DFT results

When SmNi2B2 (C2/c) is calculated with DFT (PBE), the energy of formation is -0.52 eV per atom.
When shandite-type Rh₃Pb₂Se₂ is calculated with MACE-MPA-0 (machine-learned potential), the energy of formation is -0.33 eV per atom.
When Ti3MoSi3Ge (Pmm2) is calculated with DFT-LDA (remark: doubtful: it includes the strain energy of another functional's geometry), the energy of formation is -0.48 eV per atom.
When TiCoAl₂ (#123) is calculated with RPBE (remark: doubtful: it includes the strain energy of another functional's geometry), the energy of formation is -0.46 eV per atom.
When NaMn₂InSe₄ (#121) is calculated with optB88-vdW, the energy of formation is -0.64 eV per atom.
When Sr₂ZrTiO₆ (#87) is calculated with DFT (PBE), the energy of formation is -3.20 eV per atom.
We ran DFT (PBE) on YCo₉In₂ (#127) and found that its energy of formation is -0.06 eV per atom.
When PbBi₂TiO₆ (#25) is calculated with SevenNet-0 (machine-learned potential), the energy of formation is -1.68 eV per atom.
When Ag₄FeCo₃O₈ (#166) is calculated with PBE+U, the energy of formation is -0.94 eV per atom.
When Hg₂STe (#123) is calculated with DFT (PBE) (remark: doubtful), the energy of formation is 0.02 eV per atom.
We ran DFT (PBE) on CaZrAg₂Pb₂ (#189) and found that its energy of formation is -0.19 eV per atom.
We ran optB88-vdW on BiPbAsI₂ (#187) and found that its energy of formation is -0.31 eV per atom.
When Pb2FeCoO6 (Fm-3m) is calculated with DFT-LDA, the energy of formation is -1.29 eV per atom.
When ε-FeSi is calculated with DFT-LDA (remark: doubtful: it includes the strain energy of another functional's geometry), the energy of formation is -0.53 eV per atom. Experimentally, it has a formation enthalpy of -78.6 kJ/mol (298 K, calorimetry by Jounel et al.).
We ran DFT (PBEsol) on WZrSe3Te (P3m1) (remark: doubtful: it includes the strain energy of another functional's geometry) and found that its energy of formation is -0.68 eV per atom.
When Sr₂TiCrO₆ (#123) is calculated with DFT (PBE), the energy of formation is -2.78 eV per atom.